Within GGA-PBE, NbWMo2 (Fm-3m, cubic) is found to have a volume of 16.4 Å³ per atom.
CoNi2Al (R-3m) was studied in GGA-PBE, where its volume equals 11.7 Å³ per atom.
TiSnSi2O8 (Pmmm) was studied in rigid-ion Morse (force field), where its volume equals 9.8 Å³ per atom.
Sn2HfRuO6 (P4/mmm, tetragonal) was studied in GGA-PBEsol, where its volume equals 12.8 Å³ per atom.
MnFePd3Ni3 (Pmm2, orthorhombic) (+1.6% uniaxial strain along [001]) was studied in GGA-PBEsol, where its volume equals 12.6 Å³ per atom.
NbTiSi4 (C2/m) was studied in DFT-LDA, where its volume equals 14.1 Å³ per atom.
Within PBEsol+D3(BJ), Ga2AlAs3 (Imm2, orthorhombic) (-1.6% uniaxial strain along [010]) is found to have a volume of 22.0 Å³ per atom.
Within MACE-MPA-0 (machine-learned potential), LiNbSO (Pmm2) (-0.8% uniaxial strain along [100]) is found to have a volume of 15.9 Å³ per atom.
LiRhAl2 (Fm-3m, cubic) (+2% biaxial strain in the (001) plane) was studied in GGA-PBE, where its volume equals 14.0 Å³ per atom. In the lab, unstrained LiRhAl2 (Fm-3m) shows a volume of 13.35 Å³/atom (diffraction).
Ta5MoC6 (C2/m) was studied in GGA-PBEsol, where its volume equals 10.8 Å³ per atom.
Cs2AgAlF6 (Fm-3m, cubic) was studied in GGA-PBEsol, where its volume equals 16.1 Å³ per atom.
ZrSiC2 (P6_3mc, hexagonal) was studied in PET-MAD-S 1.6 (machine-learned potential), where its volume equals 13.5 Å³ per atom.
Within PET-OMat-S (machine-learned potential), HgS (P6_3mc, hexagonal) (started as P63mc (form 1)) is found to have a volume of 27.0 Å³ per atom. Experiment gives HgS (F-43m) a volume of 25.05 Å³/atom (diffraction).
Within GGA-PBEsol, Si7C (Cm, monoclinic) is found to have a volume of 17.2 Å³ per atom.
Within GGA-PBE, PbSnO3 (Amm2) is found to have a volume of 14.3 Å³ per atom. Experiment gives PbSnO3 (Fd-3m) a volume of 15.39 Å³/atom (diffraction).
Within PBE+D3, LuInGa2O6 (P-3m1, trigonal) is found to have a volume of 12.1 Å³ per atom.